First-principles data

## Ni4Mn in I4/m
r2SCAN results
density of states within about 0.2 eV of the Fermi level: 0.795 states/eV per atom
spin polarisation near the Fermi level: -59.50 %
largest spin moment on one atom: 3.648 μB
orbital moment of the most magnetic element: 0.010 μB
expt.: Ni0.8Mn0.2 (alloy): ordered moment = 0.98 μB (for Mn, 96 K, in 20 kOe field, neutron diffuse scattering)

## cubic BaSnO3 in Pm-3m, at 2 GPa
r2SCAN results
bulk modulus: 168 GPa
expt.: BaSnO3 (cubic perovskite, Pm-3m): bulk modulus = 178 GPa (powder, high-pressure x-ray diffraction)

## Cu2Cr3VS8 in R-3m
HSE06 results
calculated band gap: 0.00 eV

## Ga2In2S5Se in C2
r2SCAN results
lattice constant a: 11.19 Å
lattice constant b: 6.436 Å
lattice constant c: 6.921 Å
density: 4.859 g/cm³
mean distance to the nearest neighbour: 2.484 Å
β of the conventional cell: 123.4 °

## Ni3In2 in P-3m1
r2SCAN results
energy of formation: -0.03 eV/atom

## PtSnTiSe6 in P312, at 6 GPa
SCAN+rVV10 results
volume: 21.2 Å³/atom

## Al7AsSb6 in I-4m2
PBEsol results
volume: 28.2 Å³/atom

## Hg4ZnS5 in P3m1
HSE06 results
calculated band gap: 0.67 eV

## MgSn2O3 in Pmn21, -1% biaxial strain in the (001) plane
LAK results
hole mass (harmonic mean over directions): 0.507 m_e
median energy of the optical transitions: 4.262 eV

## Al4Ni2AgPt in Amm2
MACE-MPA-0 (machine-learned potential) results
remark: without LO-TO splitting
top optical phonon: 362 cm-1

## SnAl2GeP4 in Amm2, Amm2 order with 0% unlike pairs
HSE06 results
calculated band gap: 0.00 eV

## PdIrLaSb2 in P4/nmm, on the lattice of LaCoPdSb2
PBEsol results
density of states within about 0.2 eV of the Fermi level: 0.380 states/eV per atom

## FeCo3Al2 in P4/mmm
MGGAC results
density of states within about 0.2 eV of the Fermi level: 0.229 states/eV per atom
largest spin moment on one atom: 3.032 μB

## Bi3Se3O2 in I4/mmm, at 6 GPa
r2SCAN+D3(BJ) results
lattice constant a: 3.955 Å
lattice constant c: 42.78 Å
density: 8.894 g/cm³
mean distance to the nearest neighbour: 2.457 Å
shortest distance from O to its first shell of neighbours: 2.335 Å
longest distance from O to its first shell of neighbours: 2.337 Å

## MoV11 in Immm, +1.5% uniaxial strain along [010], other dimensions held
LDA results
density of states within about 0.4 eV of the Fermi level: 1.559 states/eV per atom

## V2WZrC4 in C2/m
HSE06 results
energy of formation: -0.44 eV/atom

## Ti2TaAl3 in Cmmm
PET-OMat-S (machine-learned potential) results
remark: without LO-TO splitting
top optical phonon: 303 cm-1

## alpha-TeO2 in P41212
DD-r2SCANH results
calculated smallest direct gap: 4.798 eV
expt.: smallest direct gap = 3.79 eV (alpha-TeO2 (paratellurite), powder, diffuse reflectance spectroscopy)

## VAg3Te4 in P-43m
HSE06 results
energy of formation: -0.26 eV/atom

## PdTe2 in P-3m1, +3% biaxial strain in the (10-10) plane, other dimensions held
PBEsol results
calculated band gap: 0.00 eV
expt.: unstrained PdTe2 (P-3m1): band gap = 0 eV (a metal, no gap)

## SiSe in F-43m
rev-vdW-DF2 results
volume: 28.6 Å³/atom

## C32H30O8S2 in P-1, at 1 GPa
M05-2X results
calculated smallest direct gap: 3.298 eV

## Fe3B in I-42m, +3% biaxial strain in the (001) plane
PBEsol results
lattice constant a: 8.682 Å
lattice constant c: 4.066 Å
density: 7.729 g/cm³
mean distance to the nearest neighbour: 2.132 Å
shortest distance from B to its first shell of neighbours: 2.118 Å
longest distance from B to its first shell of neighbours: 2.185 Å
expt.: unstrained Fe3B (phase not stated): density = 7.383 g/cm³ (X-ray)

## W3MoSi2 in Fmm2, -2% uniaxial strain along [100]
r2SCAN results
lattice constant a: 4.805 Å
lattice constant b: 8.454 Å
lattice constant c: 8.459 Å
density: 13.60 g/cm³
mean distance to the nearest neighbour: 2.502 Å
shortest distance from W to its first shell of neighbours: 2.551 Å